When LiGaSSe (I212121, #24) is calculated with PBE, the bulk modulus B_0 is 40 GPa. When Ta2S5 (Cmmm) is calculated with PBEsol, the bulk modulus B_0 is 81 GPa. We ran PET-MAD-S 1.6+D3(BJ) (machine-learned potential) on In4TeSe2S (P3m1, #156) and found that its bulk modulus B_0 is 29 GPa. We ran PW91 on wurtzite BP and found that its bulk modulus B_0 is 158 GPa. Experiment gives BP (zinc blende, F-43m) a bulk modulus of 174 GPa (powder, 300 K, XRD in diamond anvil cell). When SiGe (P-6m2, #187) is calculated with LDA, the bulk modulus B_0 is 85 GPa. We ran PBE+D3(BJ) on 3C-AlN and found that its bulk modulus B_0 is 195 GPa. Experiment gives AlN (wurtzite, P63mc) a bulk modulus of 209 GPa (ultrasonics). When Li3Ag5O4 (C2/m, #12) is calculated with PBEsol, the bulk modulus B_0 is 54 GPa. When PdBr2 (R-3m, #166) (constrained to the NiBr2 lattice) is calculated with LDA, the bulk modulus B_0 is 48 GPa. When PtAs2 (P-3m1) is calculated with PBE+D3(BJ), the bulk modulus B_0 is 96 GPa. In the lab, PtAs2 (cubic pyrite, Pa-3) shows a bulk modulus of 224 GPa (powder, synchrotron X-ray diffraction in diamond anvil cell). When Ni2GeO4F2 (Pnma, #62) is calculated with CHGNet 0.3.0 (machine-learned potential), the bulk modulus B_0 is 51 GPa. When InGaS2 (P-6m2, #187) is calculated with PBE+D4, the bulk modulus B_0 is 37 GPa. We ran PBE on Pb3SiGe4 (P-43m, #215) and found that its bulk modulus B_0 is 41 GPa. We ran GFN1-xTB (tight binding) on 2H-SiC (P63mc) and found that its bulk modulus B_0 is 203 GPa. In experiments on SiC (β (3C), F-43m), the bulk modulus is 225 GPa (298 K, from elastic constants). We ran Stillinger-Weber (force field) on Cd5Hg2S7 (R3m, #160) and found that its bulk modulus B_0 is 63 GPa. When wurtzite MgS is calculated with LDA, the bulk modulus B_0 is 59 GPa. Experiment gives MgS (Fm-3m) a bulk modulus of 78.9 GPa (powder, high-pressure equation of state). We ran EAM (force field) on W3Mo5 (C2/m, #12) and found that its bulk modulus B_0 is 291 GPa. We ran PET-OMat-S (machine-learned potential) on AuNiO2 (P-4m2, #115) and found that its bulk modulus B_0 is 100 GPa. We ran PET-OMAD-S (machine-learned potential) on IrRhAg6 (P-6m2, #187) and found that its bulk modulus B_0 is 148 GPa. We ran PET-MAD-S 1.6 (machine-learned potential) on LiSr2InSb2 (Pmn21) and found that its bulk modulus B_0 is 31 GPa. When TaRu2Co (P4/mmm, #123) is calculated with PBE, the bulk modulus B_0 is 267 GPa. We ran SevenNet-l3i5 (machine-learned potential) on TiAl3N4 (P-43m, #215) and found that its bulk modulus B_0 is 153 GPa. When RbMgBO3 (P63/mmc, #194) is calculated with PBEsol, the bulk modulus B_0 is 103 GPa. We ran SevenNet-0 (machine-learned potential) on Ca2TiNbO6 (Pmm2) and found that its bulk modulus B_0 is 128 GPa. We ran PET-OMAD-S (machine-learned potential) on Ga2TeS (R-3m, #166) and found that its bulk modulus B_0 is 60 GPa. We ran MACE-MPA-0 (machine-learned potential) on Al4NP2As (R3m, #160) and found that its bulk modulus B_0 is 96 GPa. We ran SevenNet-0 (machine-learned potential) on ScInN2 (P3m1, #156) and found that its bulk modulus B_0 is 135 GPa. We ran PBE on SnPbSi (Cm, #8) and found that its bulk modulus B_0 is 39 GPa. We ran MACE-MPA-0+D3(BJ) (machine-learned potential) on ZnO (P42/mnm) and found that its bulk modulus B_0 is 118 GPa. Experimentally, ZnO (wurtzite, P63mc) has a bulk modulus of 143 GPa. We ran rVV10 on Au (Fm-3m) and found that its bulk modulus B_0 is 131 GPa. Measurements on it find a bulk modulus of 166 GPa (298 K). When HfAg3 (P63/mmc) is calculated with PET-OMat-S (machine-learned potential), the bulk modulus B_0 is 104 GPa. When CsH (Pm-3m, #221) is calculated with PBE, the bulk modulus B_0 is 14 GPa. In experiments on it, the bulk modulus is 14.2 GPa (8-coordinate, high-pressure phase). We ran MACE-MPA-0 (machine-learned potential) on Fe4Ni (R-3m, #166) and found that its bulk modulus B_0 is 170 GPa. When Fe0.8Ni0.2 (alloy, ε (hcp), P63/mmc) is measured, the bulk modulus is 171.8 GPa (high-pressure phase, extrapolated to zero pressure, diamond-anvil XRD).